Simulation summary

Crystal & Space group & System & measured & Functional & Remark & Calculated widest gap near the Fermi level [eV] & Calculated gap between filled and empty levels [eV] \\
\hline
Pt3S4Se2 & P-3m1 & - & - & r²SCAN+rVV10 & - & 0.448 & 0.448 \\
GaInO₃ & R3̄ & neutral indium self-interstitial (Inᵢ), 40-atom supercell & undoped GaInO3 (β-Ga2O3 type, C2/m): band gap = 3.3 eV (approximate) & PBEsol & - & 1.301 & 0.000 \\
CdS₃SeZn₃ & Cm & neutral zinc on the cadmium site (Zn(Cd)), +1.6% biaxial epitaxial strain on (001) (ordered-phase indexing), 32-atom simulation cell & - & BLYP+D3 & - & 1.554 & 1.554 \\
BaCu₂Se₂ & I4/mmm & - & BaCu2Se2 (Pnma): band gap = 1.8 eV (powder, 295 K, diffuse reflectance) & PW91 & - & 0.453 & 0.453 \\
ordered ZnS₀.₈₇₅Se₀.₁₂₅ & P3m1 & chlorine substitutional on sulfur (Cl(S)) (site 2 of 7), 14.3% Cl doping & - & PBEsol & - & 0.594 & 0.000 \\
iridium triantimonide & Im3̄ & - & - & HSE06 & - & 0.736 & 0.736 \\
GeN₈Si₄Zr & C2/m & - & - & PW91 & - & 1.290 & 1.290 \\
AlGaNP & R3m & tin substitutional on gallium (Sn(Ga)), 1 out of 7 & - & PBE+D3(BJ) & - & 0.288 & 0.000 \\
O₆Sr₂TiZr & I4/m & calcium substitutional on strontium (Ca(Sr)), 1 out of 6 & - & PBEsol0 & - & 4.902 & 4.902 \\
2H-SSeW & - & chlorine substitutional on sulfur (Cl(S)), 1 out of 8 & SSeW (P3m1): optical gap = 1.84 eV (film, 1 layer, photoluminescence band centre) & r²SCAN+D3(BJ) & doubtful: the moment doesn't fit the electron count, so bands are partly filled on this k-mesh & 0.598 & 0.000 \\
La₃LuO₆ & Cm & neutral missing oxygen atom (v(O)) (site 5 of 6), 30-atom supercell & - & HSE06 & - & 3.765 & 1.080 \\
Hg₂S₂TeZn & Cm & neutral mercury on the tellurium site (Hg(Te)), 30-atom supercell & - & r²SCAN & - & 0.810 & 0.000 \\
ordered Ga₁.₅Al₀.₅O₃ & Cm & neutral lithium at an interstitial site (Liᵢ), 30-atom supercell & Ga1.5Al0.5O3 (alloy, monoclinic beta, C2/m): band gap = 5.15 eV (film, XPS energy loss onset) & PBEsol & - & 2.692 & 0.000 \\
Al₂InN₃ & P3m1 & neutral missing aluminum atom (v(Al)) (site 4 of 4), 36-atom supercell & - & PBEsol & doubtful: the moment doesn't fit the electron count, so bands are partly filled on this k-mesh & 0.507 & 0.000 \\
W2Mo2SSe7 & Cm & - & - & LDA+U & - & 0.711 & 0.711 \\
ordered In₀.₅Al₀.₅Se & Cm & - & - & r²SCANh & - & 1.991 & 1.991 \\